Formula  Space group  Theory  Calculated band gap [eV]  measured
MgGeBr4  R-3m  HSE06  3.2  -
monoclinic NaGa(SeO4)2  C2/m, no. 12  HSE06  4.8  -
orthorhombic La3GaO6  Cmc2_1, no. 36  r2SCANh  5.3  -
Pb2O(CO3)  P212121  r2SCAN+rVV10  3.8  -
scheelite-type hafnium germanate  -  HSE06  6.2  -
hexagonal KZnP  P6_3/mmc, no. 194  DD-r2SCANH with spin-orbit coupling  2.0  -
orthorhombic SrCaPb  Pnma, no. 62  HSE06  0.6  -
cubic IrSb2  Pa-3, no. 205  HSE06  0.0  IrSb2 (P21/c): band gap 0.98 eV (polycrystal, from high-temperature transport measurements)